Simulation summary

Formula, Space group, Case, experiment, Functional, Remark, Volume [Å³/atom]
InAuS, Cmme, -, -, PBE+D3(BJ), doubtful: it relaxed to a cell whose proportions differ from the given one's by over 8%, 28.6
Cd2ZnSeTe2, "P3m1, #156", (10-10) in-plane biaxial strain of +1.6%, -, Stillinger-Weber (force field), -, 30.3
Cd6Se5Te, "P3m1, #156", -, -, LDA, -, 27.8
SiC, P3m1, -, "SiC (24-layer polytype, R3m): volume 10.37 Å³/atom (diffraction)", PW91, -, 10.6
γ′-trinickel aluminide, "Pm-3m, #221", under 16 GPa pressure, -, PET-OMat-S (machine-learned potential), -, 10.4
PdNiGe2, "Pmn21, #31", -, -, PBEsol, -, 14.5
zinc-blende GaAs, F-43m, -, volume 22.59 Å³/atom (diffraction), Tersoff (force field), -, 22.6
rhombohedral dichromium trisulfide, -, -, -, r²SCAN, -, 17.2
TlGaSTe, Pm, -, -, PBE, -, 32.2
Al5P2As3, Imm2, -, -, r²SCAN, -, 21.9
Cs2AgInBr3Cl3, "Cmmm, #65", -, -, PET-OMAD-S (machine-learned potential), -, 30.8
PbAs2O2Te2, "R-3m, #166", -, -, PBE+rVV10L, -, 21.2